formula & space group & system & theory & remark & result & expt. \\
\hline
monoclinic CsH2PO4 & P2_1 & (001) biaxial strain, ε∥ = -2.4%, ε⊥ = 0 & GGA-PBEsol & - & one-third of the trace of the high-frequency dielectric tensor 2.518; zero-frequency electronic refractive index (directional average) 1.587 & unstrained CsH2PO4 (P21/m): refractive index = 1.508 (at 589 nm, least principal value, optical microscopy) \\
trigonal TaNb2Ru9 & P-3m1 & (10-10) biaxial strain, ε = -2.4% & PET-OMat-S (machine-learned potential) & - & volume 14.4 Å3/atom & - \\
monoclinic Bi2Sb2Se3STe2 & Pm & [100], [010] shear strain component = +0.75% & PBE+D3(BJ) & - & E(ε) − E(0) 0.141 meV atom⁻¹; shear stress 0.212 GPa & - \\
FeB-type MnB & Pnma & at a pressure of 4.5 GPa & GGA-PBEsol & - & a-axis lattice constant 5.332 Å; b 2.949 Å; unit-cell parameter c 4.052 Å; mass density 6.855 g cm⁻³; average nearest-neighbor distance 1.961 Å; minimum first-shell distance around B 1.792 Å & MnB (Pnma): a = 5.539, b = 2.962, c = 4.127 Å (single crystal, 295 K, single-crystal X-ray diffraction, on the paper's own axes); MnB (orthorhombic, Pnma) at ambient pressure: density = 6.45 g/cm³ (298 K) \\
perovskite KCoF3 & Pm-3m & - & PW91 & not the ground state & net magnetization 0.00 μ_B/atom & - \\
hexagonal ScFeGe & P-62m & (10-10) biaxial strain, ε = -1% & LDA & - & net magnetization 0.49 μ_B/atom & - \\
Rb4GeS4 & P-43m & -4.5% biaxial strain in the (001) plane & PBE+D3(BJ) & - & theoretical lowest direct bandgap 2.504 eV & - \\
InSbPAs & Pmm2 & - & GGA-PBE & doubtful: it relaxed to a cell whose proportions differ from the given one's by over 8%; without LO-TO splitting & highest optical phonon frequency at Γ 238 cm-1 & - \\
orthorhombic Mn3Fe2SiC & Cmcm & - & GGA-PBE & - & volume 10.3 Å3/atom & - \\
monoclinic Li2Nb4O11 & C2/m & at a pressure of 9 GPa & PBE+D3(BJ) & - & a-axis lattice constant 14.70 Å; b 3.716 Å; unit-cell parameter c 8.741 Å; mass density 4.673 g cm⁻³; average nearest-neighbor distance 1.821 Å; minimum first-shell distance around Nb 1.725 Å & - \\
ScGaN2 & R-3m & - & optB88-vdW & - & volume 10.6 Å3/atom & - \\
monoclinic GeSi2O6 & C2 & ε_[100] = +2%, uniaxial & GGA-PBE & - & a-axis lattice constant 8.982 Å; b 4.985 Å; unit-cell parameter c 5.547 Å; mass density 3.006 g cm⁻³; average nearest-neighbor distance 1.645 Å; minimum first-shell distance around Ge 1.756 Å & - \\
trigonal Ba2SrZr2SnO9 & P3m1 & - & rigid-ion Morse (force field) & - & volume 14.4 Å3/atom & - \\
cubic YBr3 & Pm-3m & - & HSE & - & theoretical lowest direct bandgap 4.716 eV & - \\
monoclinic Au2AsPO8 & C2 & (001) biaxial strain, ε = +0.5% & SevenNet-l3i5 (machine-learned potential) & - & volume 16.0 Å3/atom & - \\
GaAs & - & - & GGA-PBE & - & Hill shear modulus 38.92 GPa; Hill-averaged Young's modulus 95.02 GPa; C11 93.69 GPa; C12 38.22 GPa; C44 48.84 GPa & shear modulus = 46.6 GPa, Young's modulus = 116 GPa, C11 = 119 GPa (zincblende, 300 K, recommended value), C12 = 53.72 GPa (β-ZnS type, single crystal, 298 K), C44 = 59.5 GPa (298 K) \\
triclinic AgGeF6 & P-1 & - & GGA-PBEsol & - & electronic density of states near the Fermi level (within about 0.2 eV) 0.627 states/eV per atom & - \\
orthorhombic Ta2WGe3 & Cmcm & - & LDA & - & electronic density of states near the Fermi level (within about 0.4 eV) 0.663 states/eV per atom & - \\
ordered W0.5Mo0.5S2 & - & nanosheet, uniaxial Δa/a0 = -0.75%, with a the shortest lattice vector & SCAN & - & E_vac − E_CBM 4.27 eV & - \\
orthorhombic SrPbNd4O8 & Amm2 & (010) biaxial strain, ε∥ = +3%, ε⊥ = 0 & HSE & - & largest single-site spin moment (m_max) 2.900 Bohr magnetons & - \\
cubic ScHfCo4 & F-43m & - & GGA-PBEsol & - & formation energy -0.39 eV atom⁻¹ & - \\
trigonal HfZrTiN3 & P3m1 & - & LDA & - & electronic density of states near the Fermi level (within about 0.2 eV) 0.337 states/eV per atom & - \\
CaCl2 & Fm-3m & on the lattice of SrCl2 & GGA-PBE & - & theoretical energy gap 4.69 eV & unstrained CaCl2 (Pnnm): band gap = 10.5 eV (single crystal, XPS and quantum yield) \\
Al3As2Sb & I-4m2 & -1% biaxial strain in the (001) plane & GGA-PBE & doubtful & one-third of the trace of the high-frequency dielectric tensor 10.65; zero-frequency electronic refractive index (directional average) 3.263 & - \\